First-principles data

- tetragonal Ag1 Cd2 S4 Tl1 (space group I$\bar{4}$2m), O$_\text{S}$ center, 1 out of 16: HSE06 theoretical ε(lowest unoccupied) − ε(highest occupied) 1.044 eV
- orthorhombic I5 In1 Tl4 (space group Immm), (010)-oriented surface, film 13.7 angstroms in thickness: r²SCAN+rVV10 E$_{vac}$ − E$_{VBM}$ 5.1 eV
- Pt1 S4 Se2 Sn2, neutral Va$_\text{Sn}$ center (next to 3 S and 3 Se) in a sheet, 27-atom supercell: HSE06 (remark: doubtful) E$_{vac}$ − E$_{CBM}$ 5.2 eV
- MgVO3 (space group Cmcm), Zn substituting for V, 12.5% Zn: r²SCAN length of lattice vector a 5.238 angstrom, length of lattice vector b 10.11 angstrom, cell length c 5.207 angstrom, mean distance between the dopant and the closest atom 1.768 angstrom, ΔV/V (per-atom volumes) -0.600 %
- LaNiGa (space group P63/mmc), neutral Ni vacancy, 24-atom cell, from the pure elements: PBEsol defect formation energy 1.2 eV
- cubic Eu1 Hg1 (space group Pm$\bar{3}$m), (110)-oriented surface, film 8.1 angstroms in thickness: r²SCAN (remark: doubtful) density of states N(E) averaged over approximately E$_{F}$ ± 0.2 eV 1.067 states/eV per atom
- rhombohedral Co1 Ga2 Sc4 Zn1 (space group R$\bar{3}$m): r²SCAN length of lattice vector a 4.666 angstrom, cell length c 22.81 angstrom
- rhombohedral Na1 S1 Se1 Y1 (space group R3m), (11$\bar{2}$0)-oriented surface, film 6.0 angstroms in thickness: r²SCAN E$_{vac}$ − E$_{CBM}$ 2.8 eV
- monoclinic Al1 Au1 Se2 (space group C2/m): HISS compression modulus 73 GPa
- SnGe2 (space group C2/m), (100) surface, 9.0 Å film, hydrogen-capped: HSE06 (remark: doubtful: this k-mesh is coarse for a metal) E$_{vac}$ − E$_{CBM}$ 3.8 eV
- rhombohedral As2 Ge1 Te4 (space group R$\bar{3}$m), isolated sheet, 2 ML: r²SCAN+rVV10 theoretical minimum direct energy gap 0.529 eV
- tetragonal Al3 Ru2 (space group I4/mmm), (101)-oriented surface, film 12.0 angstroms in thickness: LDA density of states N(E) averaged over approximately E$_{F}$ ± 0.2 eV 0.400 states/eV per atom
- trigonal Cu2 Mg1 Si2 Sr1 (space group P$\bar{3}$m1): BLYP density of states N(E) averaged over approximately E$_{F}$ ± 0.4 eV 0.401 states/eV per atom
- monoclinic ordered ZnTe$_{0.375}$Se$_{0.625}$ (space group Cm): HSE06+D3 mean atomic volume 25 Å3/atom
- monoclinic Pt2 S2 Se4 Sn1 (space group C2/m), As$_\text{Se}$ center (next to 3 Pt), 1 out of 12: optB86b-vdW theoretical ε(lowest unoccupied) − ε(highest occupied) 0.000 eV
- tetragonal Al1 Au2 Ca1 Ga1 (space group P4/nmm), (100)-oriented surface, film 8.6 angstroms in thickness: MACE-MPA-0 (machine-learned potential) surface formation energy 0.8 J/m²
- triclinic Mo2 Ru1 Te4 (space group P$\bar{1}$), (001)-oriented surface, film 14.1 angstroms in thickness: PBEsol surface formation energy 0.3 J/m²
- orthorhombic Se4 Sn1 Zr1 (space group Pmn2$_{1}$), Ta$_\text{Zr}$ center, 1 out of 4: r²SCAN+D3(BJ) (remark: doubtful) cell length c 12.41 angstrom
- rhombohedral As2 Pt1 Rb4 (space group R$\bar{3}$m): MS-B86bl density of states N(E) averaged over approximately E$_{F}$ ± 0.2 eV 1.017 states/eV per atom
- SrTeO4 (space group Pbcn): r²SCAN+D3(BJ)-ATM theoretical minimum direct energy gap 3.232 eV
- hexagonal Ag1 Au3 Pd3 (space group P6$_{3}$/m): PBEsol formation energy from the elements -0.1 eV per atom
- Si3C2Ge (space group Pmn21): LDA density of states N(E) averaged over approximately E$_{F}$ ± 0.4 eV 0.116 states/eV per atom
- CoMnO3 (space group R-3), neutral Li interstitial, 40-atom cell, from the pure elements: PBEsol defect formation energy -1.5 eV
- monoclinic gadolinia, Eu$_\text{Gd}$ center (site 2 of 3), 1 out of 12: PBEsol theoretical width of the largest electronic gap close to E$_{F}$ 2.298 eV, theoretical ε(lowest unoccupied) − ε(highest occupied) 0.122 eV; vs observed: Gd2O3 (C2/m): optical gap = 5.1 eV (roughly, at an unstated temperature, by electron energy-loss spectroscopy, on a thinned polycrystal)